Simulation summary

DFT-r2SCAN gives Li3NiIr3Si in R-3m an average volume per atom of 11.7 Å³/atom.
DFT-r2SCAN gives YNiAlSi in Cmcm a ρ of 4.91 g/cc, an energy above the convex hull of competing phases of 18 meV per atom, a cohesive energy of 5.03 eV per atom and a density of states at the Fermi level of 0.52 per eV per atom.
r2SCAN+rVV10 with independent particles and HSE06's gap predicts that SiP2OF2 in P1 has an electronic contribution to the relative permittivity at the independent-particle level of 5.38, a variation of the optical absorption onset with polarisation of 1.70 eV, a photovoltaic efficiency limit for an absorber thickness of 500 nm of 31.2 % and a linear absorption coefficient at a wavelength of 589 nm of 1.61 per μm.
r2SCAN+rVV10 gives Lu2GeTe4 in Fd-3m an enthalpy of formation of -1.03 eV per atom.
r2SCAN, from the Fermi surface predicts that TiAl3-type TaNi3 has a mean plasma energy ħω_p of 4.34 eV.
optB86b-vdW predicts that CaSeO2 in P-1 has an enthalpy of formation of -1.90 eV per atom.
When CrB2 (P6/mmm) is measured, the ordered moment is 0.5 μB (hexagonal C32 (AlB2-type), single crystal, for Cr, neutron scattering). DFT-r2SCAN predicts that AlB2-type chromium diboride in P6/mmm has a maximum local moment m_max of 1.91 μ_B, a saturation magnetic polarisation J_s of 0.00 T, an abs(P(E_F)) of 0.0 % and a ferromagnetic stabilization energy relative to the lowest competing magnetic order of -28 meV per magnetic atom.
DFT-r2SCAN predicts that VO2F in Cc has a total magnetic moment per atom of 0.00 Bohr magnetons per atom.